First-principles data

Sr2PdO3 (Immm, orthorhombic), -1% uniaxial deformation along [001] by r2SCAN meta-GGA => calculated band gap E_g 0.6 eV
CuAlAs2P2 (C2) by PBE+D3 => calculated band gap E_g 0.9 eV
ordered In0.75Ga0.25P (P-43m, cubic), (111)-plane biaxial strain: -1.2% by HSE06@PBE => calculated band gap E_g 1.4 eV [experiment: In0.75Ga0.25P (P63mc): band gap = 1.6 eV (nanostructure, 10 K, photoluminescence assigned to band-to-band emission)]
ordered InSe0.5S0.5 (Cm, monoclinic), Cm-ordered, unlike-pair fraction 50% by HSE06@PBE => calculated band gap E_g 1.2 eV
In2GaTl2Sb5 (Imm2, orthorhombic) by LAK => calculated band gap E_g 0.0 eV
MoSeTe (P21/m, monoclinic), (001)-plane biaxial strain: +0.8% by DFT-LDA => calculated band gap E_g 0.0 eV
ordered Hg0.8Cd0.2Se0.2Te0.8 (R3m, rhombohedral) by revPBE+D3(BJ) => calculated band gap E_g 0.0 eV
LiFeP (P4/nmm, tetragonal), +3% strain along [001], no Poisson relaxation by LDA (VWN) => calculated band gap E_g 0.0 eV
ordered Hf0.5Ti0.5O2 (P21, monoclinic) by PBE0 => calculated band gap E_g 4.8 eV [experiment: Hf0.5Ti0.5O2 (orthorhombic, Pbcn): optical gap = 3.42 eV (film, annealed, indirect allowed transition, XPS Hf:Ti 0.38:0.62, optical absorption)]
germania (P42/mnm, tetragonal), constrained to the TiO2 lattice by DFT (PBEsol) => calculated band gap E_g 0.6 eV [experiment: unstrained GeO2 (rutile, P42/mnm): band gap = 4.6 eV (single crystal, spectroscopic ellipsometry)]
InPS4 (I-4, tetragonal), +1.5% uniaxial deformation along [001] by r2SCAN meta-GGA => calculated band gap E_g 2.8 eV [experiment: unstrained InPS4 (I-4): band gap = 3.44 eV]
TiSiC2 (P63mc, hexagonal) by HSEsol => calculated band gap E_g 1.6 eV
ordered Sn0.25Ge0.75S0.25Se0.75 (Pm, monoclinic), +1.5% uniaxial deformation along [001] by GW (G0W0@PBE) => calculated band gap E_g 0.8 eV
ferruccite (NaBF4) (Cmcm), +2% biaxial strain in the (001) plane, other dimensions held by HSE06@PBE => calculated band gap E_g 10.0 eV
Sn2SSe, sheet by PBE0@PBE => calculated band gap E_g 1.9 eV
TcN (Pm-3m), at 3 GPa by LAK => calculated band gap E_g 0.0 eV